Calculated properties

Within PBE+D3(BJ), Mg2PBr in R3m (on the lattice of Mg2AsBr) is found to have a bulk modulus of 24 GPa.
In experiments on unstrained SnSe (Fm-3m), the volume is 27.27 Å³/atom (diffraction). rock-salt SnSe in Fm-3m (-1% biaxial strain in the (001) plane) was studied in PET-OMat-S (machine-learned potential), where its volume equals 27.3 Å³ per atom.
Experimentally, unstrained PbO (P4/nmm) has a smallest direct gap of 2.84 eV (300 K, optical absorption). α-PbO in P4/nmm, #129 ((001) biaxial strain, ε = +0.75%) was studied in LDA, where its calculated smallest direct gap equals 2.146 eV.
ordered Sn1.5Ge0.5SiN4 in Pm, #6 was studied in MACE-MPA-0 (machine-learned potential), where its lowest optical phonon at the zone centre (negative if imaginary) equals -70.10 cm⁻¹.
Within HSE06@PBE, an ultrathin sheet of ordered In0.5Ga0.5Te is found to have a calculated smallest direct gap of 2.069 eV.
ordered W0.25Mo0.75S2 in P-6m2, #187 ((0001) biaxial strain, ε = -2.4%) was studied in HSE06@PBE, where its calculated band gap equals 1.48 eV.
Within LDA, Ca2MgH4Bi2O10 in P-1, #2 (remark: doubtful) is found to have a hole mass (harmonic mean over directions) of 3.590 m_e.
Within PBE, NaBiZr2O6 in Amm2, #38 is found to have an energy of formation of -2.56 eV per atom.
Within rev-vdW-DF2, 2H-WTe2 in P63/mmc, #194 ((0001) biaxial strain, ε = -0.75%) is found to have a strain normal to the (0001) plane of 0.356 %.
Within r²SCAN+rVV10, Sc2Ge2Se5 in P-3m1, #164 is found to have an energy of formation of -1.12 eV per atom.
Within r²SCAN, NiAl2 in Immm (-2.4% biaxial strain in the (001) plane, other dimensions held) is found to have a lowest optical phonon at the zone centre (negative if imaginary) of 231.8 cm⁻¹.
Within vdW-DF-C09, TaWB4 in P-6m2, #187 is found to have a density of states within about 0.4 eV of the Fermi level of 0.228 states/eV per atom.